Simulation summary

Formula, Symmetry, Case, lab value, Theory, Mean atomic volume [Å^3/atom]
rhombohedral boron subphosphide, R3̄m, at a pressure of 5 GPa, -, PET-MAD-S 1.6 (machine-learned potential), 8.5
Be4Te3S, Pm, -, -, HSE06+D3, 21.7
Hf3TaPd2, P4mm, -, -, PBEsol, 18.4
Bi2S2Se, C2/m, -, -, rev-vdW-DF2, 27.6
LaAgSb, I41md, -, -, PBEsol, 26.6
rock-salt GaP, Fm-3m, -, GaP (F-43m): volume = 20.24 Å³/atom (diffraction), r2SCAN, 16.7
tetragonal ordered SrSe₀.₈Te₀.₂, I4/m, -, -, r2SCAN, 32.2
TeO3, R-3c, at 2 GPa, TeO3 (R-3c) at ambient pressure: volume = 11.35 Å³/atom (diffraction), r2SCAN, 11.3
rhombohedral CsSbI₆, R3̄m, -, -, PBEsol+D3(BJ), 39.6
orthorhombic Rb₂CuAuC₄, Pmmm, at a pressure of 0.5 GPa, -, HSE06, 26.1
trigonal Cd₅MgS₄Te₂, P3m1, -, -, MS0, 28.0
monoclinic In₂Ga₄Te₃SSe₂, Cm, -, -, r2SCAN+D3(BJ), 29.2